First-principles data

According to PBE, an atomically thin sheet of Mo1 S2 has a computed band-gap energy of 1.66 eV.
According to RPBE, orthorhombic Al1 As1 B1 N1 (Pmc2₁) (in the BAlNP lattice) has a computed band-gap energy of 0.26 eV.
According to PBEsol, orthorhombic ordered Zr₀.₅Ti₀.₅Si₀.₅Ge₀.₅ (Pmmm) (+3% uniaxial strain parallel to [001]) has a computed band-gap energy of 0.00 eV.
At the PBEsol level, InGa2N2As (P3m1) (-1% biaxial strain in the (11-20) plane) shows a computed band-gap energy of 0.00 eV.
According to PBEsol, rhombohedral Ca2 I1 N1 (R3̄m) has a computed band-gap energy of 2.17 eV.
According to PBE0@PBE, HgF2 (Fm-3m) has a computed band-gap energy of 3.75 eV.
At the HSE06 level, Pb2Sn2Se3S (I4/mmm) (at 1 GPa) shows a computed band-gap energy of 0.00 eV.
At the r2SCAN level, spinel MgRh2O4 (Fd-3m) shows a computed band-gap energy of 1.57 eV.
According to LDA, orthorhombic B2 Co1 Fe3 (Fmm2) (biaxially strained by +1.6% in the (010) plane, cell otherwise fixed) has a computed band-gap energy of 0.00 eV.
According to HSE06@PBE, rhombohedral ordered AlP₀.₅Sb₀.₅ (R3m) (+1% isotropic strain within the (0001) plane) has a computed band-gap energy of 0.99 eV.
At the HSE06@PBE level, monoclinic O2 Zr1 (C2/m) shows a computed band-gap energy of 6.35 eV. Experiment gives O2 Zr1 (phase not stated) a band gap of 5.8 eV (indirect).
According to HSE06@PBE, tetragonal double perovskite Sr₂CdWO₆ (10 GPa) has a computed band-gap energy of 4.86 eV.
According to r2SCAN, cubic Gd1 N1 (Fm3̄m) has a computed band-gap energy of 0.00 eV. Experiment gives Gd1 N1 (Fm-3m) a band gap of 0.95 eV (film, 95 nm, optical absorption).
According to rev-vdW-DF2, monoclinic Cl2 In1 P2 V1 (Pm) (+1% isotropic strain within the (100) plane) has a computed band-gap energy of 0.26 eV.
At the HSE06@PBE level, trigonal ordered MoSe₀.₅Te₁.₅ (P3m1) (-2.25% isotropic strain within the (0001) plane) shows a computed band-gap energy of 0.95 eV.
At the rev-vdW-DF2 level, monoclinic Ge1 O2 Pb1 (Cm) shows a computed band-gap energy of 1.53 eV.
According to LDA, NaLiGe2Ta2O10 (C2) (at 8 GPa) has a computed band-gap energy of 3.51 eV.
At the HSE06@PBE level, hexagonal Ga6 N5 P1 (P6̄m2) shows a computed band-gap energy of 0.98 eV.
According to LDA, tetragonal Hg1 Pb1 S2 (I4/mcm) has a computed band-gap energy of 0.00 eV.
According to BLYP, Cs3TiF7 (P4/mbm) (+2.4% biaxial strain in the (001) plane) has a computed band-gap energy of 3.06 eV.
According to PBE0@PBE, antifluorite Na2S (Fm-3m) (-0.5% biaxial strain in the (001) plane) has a computed band-gap energy of 4.11 eV.
According to LDA, hexagonal B1 C2 Ni6 (P6̄2m) has a computed band-gap energy of 0.00 eV.
At the GW (G0W0 from PBEsol) level, cubic perovskite BaZrO₃ (-1.2% uniaxial strain parallel to [111]) shows a computed band-gap energy of 4.68 eV. In the lab, unstrained BaZrO3 (cubic perovskite, Pm-3m) shows a band gap of 4.8 eV (powder, UV-visible spectroscopy).
At the RPBE level, AlIn3As4 (P-43m) (on the lattice of AlIn3P4) shows a computed band-gap energy of 0.83 eV.
At the PBEsol level, rhombohedral ordered Sc₀.₇₅In₀.₂₅N (R3̄m) shows a computed band-gap energy of 0.60 eV.
At the SCAN level, rhombohedral La1 Rh3 (R3̄m) (12 GPa) shows a computed band-gap energy of 0.00 eV. Measurements on La1 Rh3 (CeNi3 type, P63/mmc) at ambient pressure find a band gap of 0 eV (a metal, no gap).
At the GFN1-xTB (tight binding) level, W3ZrS3Se5 (P3m1) (remark: doubtful: so small a gap may close between the k-points) shows a computed band-gap energy of 0.10 eV.
According to WC, trigonal Ir3 Ru4 (P3m1) (12 GPa) has a computed band-gap energy of 0.00 eV.
According to HSE06@PBE, laurite (RuS₂) (-4.5% uniaxial strain parallel to [111]) has a computed band-gap energy of 1.45 eV. Experimentally, unstrained RuS2 (Pa-3) has a band gap of 1.3 eV (indirect).
According to HSE06@PBE, monoclinic ordered Sn₀.₂₅Ge₀.₇₅S₀.₅Se₀.₅ (Pm) (+0.8% isotropic strain within the (001) plane) has a computed band-gap energy of 1.29 eV.
At the HSE06 level, In4GaP2As3 (Imm2) (+3% biaxial strain in the (100) plane, other dimensions held) (remark: doubtful: the step to a band edge, which was taken from another method's bands, may not hold here) shows a computed band-gap energy of 0.00 eV.
According to GW (G0W0 from PBEsol), trigonal ordered In₀.₅Ga₀.₂₅Al₀.₂₅N (P3m1) has a computed band-gap energy of 1.12 eV.